Task: estimate the DFT-PBEsol result for Ag<sub>2</sub>Cu<sub>3</sub>Se<sub>4</sub> (P-43m).
Answer: a 5.741 angstrom, crystal density 6.339 g/cc, mean nearest-neighbor separation 2.482 angstrom, shortest center-to-vertex distance in the Se coordination polyhedron 2.476 angstrom and d<sub>max</sub> from Se to its first coordination shell 2.496 angstrom

Q: What does SevenNet-0 (machine-learned potential) give for fcc cobalt?
A: The Hill shear modulus is 56.42 GPa, the polycrystalline Young's modulus (Hill) is 146.7 GPa, the c<sub>11</sub> is 168.6 GPa, the c<sub>12</sub> is 99.49 GPa and the c<sub>44</sub> is 78.40 GPa.
Experiment gives it a Young's modulus of 199.7 GPa (β (fcc), 298 K), a C11 of 225 GPa (298 K), a C12 of 160 GPa (298 K) and a C44 of 92 GPa (298 K). Experiment gives Co (ε, hexagonal, P63/mmc) a shear modulus of 76 GPa.

Task: estimate the rev-vdW-DF2 result for ordered SnSi<sub>1.5</sub>Ge<sub>0.5</sub>C<sub>2</sub> (P3m1) (biaxial ε<sub>∥</sub> = -2.25%, (0001) plane).
Answer: ε<sub>⊥</sub> (normal to the (0001) plane) 0.370 %

Task: estimate the DFT-PBEsol result for HfC (hafnium carbide) (R3m) (biaxial ε<sub>∥</sub> = +1.2%, (11-20) plane).
Answer: energy difference ΔE with respect to the unstrained lattice 2.202 meV per atom and direction-averaged in-plane stress σ<sub>ip</sub> (positive for tension) 2.029 GPa

Q: What does DFT (LDA) give for Pb<sub>2</sub>TiNbO<sub>6</sub> (P4/mmm)?
A: The ΔH<sub>f</sub> is -2.50 eV atom⁻¹.

Task: estimate the DFT (r2SCAN) result for TaTiWMo (Pmmn) (+1.5% uniaxial strain along [100]).
Answer: average DOS within approximately ±0.2 eV of the Fermi level 0.957 states/eV per atom, energy difference ΔE with respect to the unstrained lattice 2.000 meV per atom and longitudinal stress in uniaxial tension (+) or compression (−) 2.884 GPa

Q: What does DFT-PBEsol give for K<sub>2</sub>TaSbO<sub>6</sub> (P4/mmm) (remark: doubtful)?
A: The harmonic mean of the directional hole effective masses is 1.189 m₀.

Task: estimate the PET-OMat-S (machine-learned potential) result for VTi<sub>2</sub>ZrN<sub>4</sub> (P2/m) (biaxial ε<sub>∥</sub> = -1%, (010) plane).
Answer: V/N 10.0 Å3/atom

Task: estimate the DFT-PBEsol result for ZnGaAlSe<sub>4</sub> (I-4) (at a pressure of 2 GPa).
Answer: V/N 22.6 Å3/atom

Q: What does DFT (LDA) give for MoCo<sub>2</sub>Al (Fm-3m) (ε_[001] = +3%, uniaxial)?
A: The crystal density is 8.380 g/cc, the mean nearest-neighbor separation is 2.494 angstrom, the shortest center-to-vertex distance in the Al coordination polyhedron is 2.494 angstrom, the d<sub>max</sub> from Al to its first coordination shell is 2.494 angstrom and the average transverse strain is -1.597 %.

Task: estimate the DFT-PBEsol result for CoNiSi4 (P4/mmm).
Answer: ΔH<sub>f</sub> -0.55 eV atom⁻¹

Task: estimate the vdW-DF2 result for diamond cubic Si (Fd-3m).
Answer: V/N 21.6 Å3/atom
Measurements on Si (Fd-3m) find a volume of 20.02 Å³/atom (298 K, diffraction).

Task: estimate the DFT-PBEsol result for Au7Cu (C2/m) (+3% biaxial strain in the (100) plane, other dimensions held).
Answer: theoretical E<sub>gap</sub> 0.00 eV

Q: What does RPBE give for rock-salt ZrC (Fm-3m)?
A: The ΔH<sub>f</sub> is -0.95 eV atom⁻¹.
In the lab, ZrC (Fm-3m) shows a formation enthalpy of -44 kcal/mol (NaCl type, 298 K).

Q: What does EAM (force field) give for CsCl-type CuZr?
A: The V/N is 16.2 Å3/atom.

Q: What does DFT-PBE give for bcc molybdenum?
A: The compression modulus is 260 GPa.
Experiment gives it a bulk modulus of 264 GPa (bcc).